Simulation summary

| crystal | symmetry | case | method | remark | result | measured |
|---|---|---|---|---|---|---|
| Na3BrI2 | Imm2 | - | B3PW91 | - | computed smallest direct gap 5.194 eV | - |
| C₂₀H₁₄N₄ | P1̄, #2 | - | CAM-B3LYP | - | computed smallest direct gap 5.517 eV | - |
| LuF3 | Pm-3m | +2.4% uniaxial strain along [001] | r2SCAN+D4 | - | computed smallest direct gap 6.711 eV | - |
| Sc₂GeO₅ | C2/c, #15 | - | DD-r2SCANH | - | computed smallest direct gap 7.538 eV | - |
| C₈H₂₀Cu₂I₂N₄S₄ | P1̄, #2 | - | DD-RSH-CAM | - | computed smallest direct gap 4.809 eV | - |
| PdSBr | C2/m, #12 | +1.5% biaxial strain in the (001) plane | vdW-DF-cx | - | computed smallest direct gap 0.814 eV | - |
| Sn2SSe | - | sheet, +0.75% biaxial strain in its plane | DFT-PBEsol | - | computed smallest direct gap 1.003 eV | - |
| Cs3Na6SbAs2O12 | I222 | +4.5% shear strain between [010] and [001] | r2SCAN+D3(BJ) | - | computed smallest direct gap 3.499 eV | - |
| CaMgGe | P6̄2m, #189 | - | PBE0 | doubtful: the run may have ended in a false, metastable or unconverged electronic or spin state | computed smallest direct gap 0.256 eV; optical transition energy (median) 2.559 eV | - |
| ordered HfS₀.₅Se₁.₅ | Pm, #6 | - | DFT (LDA) | - | computed smallest direct gap 0.615 eV | HfS0.5Se1.5 (alloy, P-3m1): band gap = 1.35 eV (300 K, optical absorption edge) |
| Mg2Al2Se5 | P-3m1 | at 2 GPa | HSE06+D3 | - | computed smallest direct gap 2.361 eV; hole effective mass m_h* harmonically averaged over directions 0.641 m₀ | - |
| CsKAs₃ | Fmmm, #69 | - | PBE0 | - | computed smallest direct gap 1.540 eV | - |
| SiP₂O₆F₂ | P3̄, #147 | - | DFT (LDA) | - | computed smallest direct gap 6.612 eV | - |
| C₁₈H₈N₄O₂ | C2/m, #12 | - | HSE06+D3(BJ) | - | computed smallest direct gap 2.816 eV | - |
| ordered RbTe₀.₇₅Se₀.₂₅ | Pm, #6 | -1.5% biaxial strain in the (001) plane | GLLB-SC | - | computed smallest direct gap 1.922 eV | - |
| CaGa2Se2Te2 | Cccm | +3.6% biaxial strain in the (001) plane, other dimensions held | DFT-HSE06 | - | computed smallest direct gap 1.874 eV; hole effective mass m_h* harmonically averaged over directions 0.567 m₀; energy difference ΔE with respect to the unstrained lattice 18.75 meV atom⁻¹; ⟨σ_∥⟩ (tension positive) 2.663 GPa | - |
| 1T-germanium disulphide | P3̄m1, #164 | - | HSE06+D3(BJ) | - | computed smallest direct gap 2.098 eV | - |
| gallium orthovanadate (GaVO₄) | Cmmm, #65 | on the lattice of GaTaO4 | DFT-PBEsol | - | computed smallest direct gap 0.360 eV | - |
| Sn₂SeSO₁₀ | C2, #5 | at 3 GPa | DD-r2SCANH | - | computed smallest direct gap 6.180 eV | - |
| Ba₂Ga₂O₅ | Ima2, #46 | on the lattice of Ba2In2O5 | DFT-HSE06 | - | computed smallest direct gap 1.916 eV; optical transition energy (median) 8.639 eV | - |
| orthorhombic strontium zirconium trioxide | Pnma, #62 | - | PBE0 | - | computed smallest direct gap 6.126 eV | - |
| InGaSSe | Pmn2₁, #31 | +2% biaxial strain in the (001) plane, other dimensions held | DFT (LDA) | - | computed smallest direct gap 1.250 eV | - |
| C10H8I2N2Pt | C2/c | at 4 GPa | HSE03 | - | computed smallest direct gap 2.020 eV | - |
| Sr2GeO4 | P21/c | - | B1WC | - | computed smallest direct gap 5.208 eV | - |
| NiPdPb₂O₈ | Imm2, #44 | - | DFT-HSE06 | doubtful | computed smallest direct gap 1.008 eV | - |
| monochlorogermane (GeH₃Cl) | Cmc2₁, #36 | on the lattice of SiH3Cl | HSE06+D3 | - | computed smallest direct gap 6.258 eV | - |
| BaSrCdP2 | Cmc21 | - | DFT-r2SCAN | - | computed smallest direct gap 1.261 eV | - |
| Sr₂TiPbO₆ | R3, #146 | on the lattice of Sr2ZrPbO6 | DFT (LDA) | - | computed smallest direct gap 1.663 eV | - |
| HfZrSe₂Te₂ | P3̄m1, #164 | +1% biaxial strain in the (0001) plane, other dimensions held | HSE06+D3(BJ) | - | computed smallest direct gap 1.007 eV | - |
| Cs₃KRb₂Se₆ | Imm2, #44 | on the lattice of Cs3KRb2S6 | B1WC | - | computed smallest direct gap 2.647 eV | - |
| Mg₂Zn₃Se₂O₃ | P1, #1 | on the lattice of Mg2Zn3S2O3 | CAM-B3LYP | - | computed smallest direct gap 5.246 eV | - |
| Zn2SiO4 | I-42d | at 2.5 GPa | DFT-HSE06 | - | computed smallest direct gap 4.815 eV | Zn2SiO4 (willemite, R-3) at ambient pressure: band gap = 5.4 eV |